DFT results

| crystal | space group | case | experiment | theory | result |
|---|---|---|---|---|---|
| ScMgIn | P6_3/mmc | - | - | r2SCAN+rVV10 | V/N 22 Å^3/atom |
| ordered Hf0.5Zr2.5Zn2 | P4mm | - | - | r2SCAN | calculated bandgap 0.0 eV |
| pseudowollastonite-type SrSiO3 | - | - | - | HSE06 | magnetic moment 0.0 Bohr magnetons per atom |
| VO2(B) | - | (60-1) face | - | r2SCAN | E_surf 0.9 J m⁻² |
| monoclinic Ba2TiO4(10-1) surface | - | - | - | r2SCAN+rVV10 | E_surf 0.8 J m⁻² |
| La3RhSn | Pnma | (001) surface | - | r2SCAN | E_surf 0.8 J m⁻² |
| In3Se2 | R-3m | - | - | G0W0 from r2SCAN | band narrowing at EF from r2SCAN to G0W0 -3 %; occupied quasiparticle bandwidth from one-shot GW on r2SCAN 7.90 eV; quasiparticle renormalization factor Z at EF from G₀W₀ on top of r²SCAN 0.735 |
| Li11TiP5 | Cm | - | - | PBEsol | calculated density 1.82 g/cc; decomposition energy ΔEd (compound minus competing phases) 41 meV/atom |
| Hf4BN2 | C2/m | - | - | r2SCAN | photon-energy span of the hyperbolic band 0.00 eV; chroma 6; L* colour parameter 75; red–green coordinate a* 4; b* 5; smallest principal plasma frequency ħω_p 2.89 eV |
| Al2CO | R-3m | - | - | DD-r2SCANH | DD-r²SCANH Eg(min. direct) − Eg(fundamental) 0.00 eV |
| beta-Ca2SiO4 | P2_1/c | - | - | r2SCAN | average sound velocity vm 4.56 km/s; maximum sound velocity over all directions 8.33 km/s; minimum sound velocity over all directions 3.38 km/s; longitudinal acoustic impedance of the polycrystalline aggregate 24.8 MRayl; κ_min (Cahill, 300 K) 1.29 W/(m K) |
| Th6IrSn2 | P-62m | - | - | r2SCAN | calculated density 11.44 g/cc; decomposition energy ΔEd (compound minus competing phases) 13 meV/atom; cohesion energy 6.04 eV per atom; Fermi-level density of states 0.93 per eV per atom |
| Ba2In2O5 | Ima2 | - | - | r2SCAN | enthalpy of formation -2.3 eV per atom |
| Zr3GeO | Cmcm | (132) surface | - | r2SCAN | work function φ 3.5 eV |
| ZrTe | P-6m2 | - | - | r2SCAN+rVV10 | spin polarization P of the electric current (P < 0 for minority spin) 0.00 %; vF (rms) 2.78 10⁵ m/s; smallest unscreened plasma frequency for any polarisation direction 0.92 eV; bulk resistivity times mean free path, ρ0λ 164.9 10⁻¹⁶ Ω m²; resistivity times electron mean free path along the axis where the product is smallest 139.6 10⁻¹⁶ Ω m²; ρ × λ (worst-case axis) 181.3 10⁻¹⁶ Ω m² |
| AgZnGaTe3 | C222_1 | temperature: 300, grain: 20 | - | r2SCAN+rVV10 | largest principal value of the r2SCAN BTE lattice thermal conductivity tensor at 300 K 2.87 W/(m K); mean κ_lat at 300 K with no phonon–isotope scattering (r2SCAN phonon BTE) 2.64 W/(m K); four-phonon scattering fraction for heat-carrying modes at 300 K from the Boltzmann transport equation with r2SCAN 22.1 %; cutoff MFP giving half of the total lattice thermal conductivity at 300 K by the BTE with the r2SCAN meta-GGA 72.5 nm; κ_lat along the a axis at 300 K from the phonon Boltzmann equation in r2SCAN 2.87 W/(m K); b-axis lattice thermal conductivity at 300 K from the Boltzmann transport equation with r2SCAN 2.16 W/(m K) |
| Magnéli phase V5O9 | - | - | - | r2SCAN, quasi-harmonic to first order | r²SCAN orientation-averaged coefficient of linear thermal expansion at 300 K 6.8 ppm/°C; r²SCAN mean coefficient of linear thermal expansion (CLTE) between 300 and 1000 K 7.9 ppm/°C; mode-averaged Grüneisen parameter at 300 K calculated with the r²SCAN functional 1.31; constant-volume thermal pressure coefficient at 300 K from the r2SCAN functional 4.24 MPa/K |
| Na2PdC2 | P-3m1 | - | smallest direct gap = 2.09 eV (powder, diffuse reflectance) | r2SCAN | calculated bandgap 1.0 eV |
| Mn3O4 | I4_1/amd | - | density = 4.84 g/cm³ (tetragonal, 298 K), cohesive energy = 3226.6 kJ/mol (298.15 K, atomisation enthalpy at 298 K) | r2SCAN | calculated density 4.88 g/cc; decomposition energy ΔEd (compound minus competing phases) -55 meV/atom; cohesion energy 5.09 eV per atom |
| CsHg2Br4 | P1 | - | - | HSE06 | calculated bandgap 2.9 eV |
| MoRh5 | P-62m | - | - | r2SCAN | B0 291 GPa |
| Y4Te7 | P-42m | - | - | r2SCAN | calculated bandgap 0.0 eV |
| cubic Y2O3 | Ia-3 | - | - | MPB, on r2SCAN with the gap of HSE06 | shortest wavelength with anomalous dispersion in a waveguide 591 nm |
| Al2SnTe | I-42d | - | - | AMSET without the carriers' screening of phonons (r2SCAN's bands fitted to HSE06's, with spin-orbit coupling) | hole mobility at 900 K (AMSET) 43 cm2/V·s; AMSET-calculated p-type power factor maximized over carrier concentration at 900 K 44.3 μW/(cm K²); p-type Seebeck coefficient S (10¹⁹ cm⁻³, 900 K, AMSET) 465 μV K⁻¹; figure of merit zT at 900 K and optimal hole doping, using an assumed value of κl 1.76; hole mobility μh at 900 K along the second-highest-mobility axis (AMSET) 42 cm2/V·s; inverse hole lifetime due to polar phonons in the impurity-free crystal at 900 K 54.1 per ps |